- niobium telluride Nb3Te4 (space group P63/m, #176), neutral point defect Te_Nb, 28-atom cell, Nb-rich growth conditions: DFT (r2SCAN) formation energy 3.56 eV
- scandium tantalum carbide ScTaC2 (space group R-3m, #166), (11-20) facet, 6.3 Å thick: DFT (PBEsol) surface energy 3.28 J/m²
- vacancy-ordered double perovskite cesium hexachloroplumbate(IV) (space group Fm-3m, #225), (110) facet, 7.7 Å thick: PET-OMAD-S+D3(BJ) (machine-learned potential) surface energy 0.23 J/m²
- Sc2In intermetallic (space group P63/mmc, #194), neutral point defect V_In, 36-atom cell, Sc-rich growth conditions: PET-OMAD-S (machine-learned potential) formation energy 1.14 eV
- hcp aluminum(10-10) surface (space group P63/mmc, #194), 4.9 Å thick: DFT (PBEsol) work function 4.16 eV; vs experimental value: Al (phase not stated): work function = 4.2 eV (mean of literature values)
- Ca2SbCl(11-20) surface (space group P3m1, #156), 9.2 Å thick: PBE+D3 ionization energy 4.06 eV
- titanium tantalum cobalt silicide TiTaCo2Si2 (space group Pmn21, #31), (100) facet, 3.6 Å thick: PET-OMat-S (machine-learned potential) surface energy 2.18 J/m²
- titanium tin tantalum sulfide TiSnTaS6 (space group R3, #146), ultrathin sheet, 1 ML: rev-vdW-DF2 formation energy -0.93 eV per atom
- BiSbTe3 (space group P2/m, #10), ultrathin sheet, 2-layer: PBE0@PBE calculated smallest direct gap 1.210 eV
- dicobalt germanide (space group Pnma, #62): DFT (PBEsol) lattice constant a 4.960 Å, lattice constant b 3.779 Å, lattice constant c 7.149 Å, density 9.443 g/cm³, mean distance to the nearest neighbour 2.348 Å, shortest distance between two atoms 2.331 Å; vs experimental value: a = 5.02, b = 3.82, c = 7.26 Å (orthorhombic Co2Si-type, XRD, on the paper's own axes); Co2Ge (hexagonal, P63/mmc): density = 8.91 g/cm³ (theoretical)
- ordered Sn0.5Si0.5O2(010) surface (space group Cmmm, #65), 15.9 Å thick: CHGNet 0.3.0 (machine-learned potential) surface energy 1.01 J/m²
- Mg4PBr5(10-10) surface (space group P-62m, #189), 20.4 Å thick: DFT (r2SCAN) ionization energy 5.67 eV
- SnBiSbTe4 (space group R3m), sheet, 2 layers: rev-vdW-DF2 (remark: doubtful) ionization energy 4.96 eV
- AuCuSb2 (space group P-3m1), (10-10) surface, 11.1 Å film: DFT-LDA (remark: doubtful: it includes the strain energy of another functional's geometry) surface energy 0.61 J/m²
- wurtzite beryllium selenide(11-20) surface, 7.3 Å thick: DFT (PBE) electron affinity 2.97 eV
- ordered Sn0.5Ge0.5Te0.5Se0.5 (space group Pm, #6): DFT-LDA energy of mixing from SnGeSe2 and SnGeTe2 in the Pmn21 structure 18.07 meV/atom